DFT results

* NiAs-type chromium antimonide (space group P63/mmc), spins alternating (0001) planes: DFT (PBEsol) net magnetization 0.00 μB/atom
* Pb2ZrRuO6 (space group P4/mmm): DFT (PBEsol) (remark: doubtful: a missing or small moment may come from starting with too little spin, or none) net magnetization 0.14 μB/atom
* V6GeAl (space group Pm-3): DFT (PBEsol) net magnetization 0.14 μB/atom
* VSeO4 (space group P21/c), spins ferromagnetic: r2SCAN meta-GGA net magnetization 0.17 μB/atom
* NaSrMn2F7 (space group Imma): r2SCAN meta-GGA net magnetization 0.00 μB/atom
* Na2MnNiO4 (space group I-4m2), -1.6% biaxial strain in the (100) plane: DFT (PBEsol) net magnetization 0.41 μB/atom
* CoAl (cobalt aluminide) (space group R-3m): DFT (PBEsol) net magnetization 0.30 μB/atom
* Mn (space group Fmmm), at 15 GPa: DFT (PBEsol) net magnetization 0.00 μB/atom
* Cs3MgCo2F9 (space group P63/mmc): r2SCAN meta-GGA net magnetization 0.40 μB/atom
* MnSnSe3 (space group R3), +2% uniaxial strain along [0001], other dimensions held: HSE06 hybrid DFT net magnetization 0.76 μB/atom
* Nb4VN5 (space group I4/mmm): DFT (PBE) net magnetization 0.13 μB/atom
* ReFePt4Ga2 (space group R-3m): DFT (PBEsol) (remark: doubtful) net magnetization 0.32 μB/atom
* MnSO4 (manganese sulfate) (space group Cmcm), spins ferromagnetic: mBJ net magnetization 0.83 μB/atom
* MnCl2 (manganese(II) chloride) (space group C2/m), -2.4% biaxial strain in the (001) plane: DFT-LDA net magnetization 0.00 μB/atom
* AuAlMn3O8 (space group Cm): vdW-DF-cx net magnetization 0.67 μB/atom
* MnAu2 (space group I4/mmm), at 5 GPa: AM05 net magnetization 1.33 μB/atom; vs experiment: MnAu2 (tetragonal, I4/mmm) at ambient pressure: saturation moment per atom 1.16 μB (in a saturating field, field-induced ferromagnetic state, extrapolated to infinite field and 0 K, magnetization)
* Mn3V2P4 (space group P63/mmc): DFT (PBE) net magnetization 0.97 μB/atom
* γ′-tetracobalt nitride: DFT (PBE) net magnetization 1.27 μB/atom
* RbCuMnN2 (space group P-4m2), at 6 GPa: r2SCAN+rVV10 net magnetization 0.60 μB/atom
* Co (space group Fm-3m): r2SCAN meta-GGA net magnetization 1.83 μB/atom; vs experiment: saturation moment per atom 1.7 μB (fcc, bulk phase value)
* Ba2TiVS6 (space group P-3m1), -1% biaxial strain in the (0001) plane: DFT (PBE) net magnetization 0.03 μB/atom
* V2MoO6 (space group P21/c): r2SCAN meta-GGA net magnetization 0.44 μB/atom
* TaVO4 (space group P-421m): PBE+U net magnetization 0.33 μB/atom
* TaCrN2 (space group P-3m1): PW91 net magnetization 0.37 μB/atom
* Ge2VBiS5 (space group P3m1), at 3 GPa: rVV10 net magnetization 0.22 μB/atom
* LiMnO2 (lithium manganese(III) oxide) (space group P2/c), +4.5% shear strain between [001] and [010]: rSCAN net magnetization 0.00 μB/atom
* Pb2FeTaO6 (lead iron tantalate) (space group Fm-3m): r2SCAN meta-GGA net magnetization 0.50 μB/atom
* DyNbO4 (dysprosium niobate) (space group I41/amd): r2SCAN meta-GGA net magnetization 0.83 μB/atom
* TiVO4 (space group Cmmm), on the lattice of TiNbO4: SCAN net magnetization 0.17 μB/atom
* olivine lithium iron phosphate, +1% biaxial strain in the (001) plane, other dimensions held: DFT (PBEsol) net magnetization 0.57 μB/atom; vs experiment: unstrained LiFePO4 (orthorhombic olivine, Pnma): saturation moment per atom 0.6286 μB (single crystal, in a saturating field, 5 K, pulsed-field magnetization)
* Mn2P2O7 (manganese pyrophosphate) (space group P21/c), -1.6% biaxial strain in the (001) plane: RPBE (remark: not the ground state) net magnetization 0.91 μB/atom
* NiPtAg2Co4 (space group P4/mmm): DFT (PBE) net magnetization 0.96 μB/atom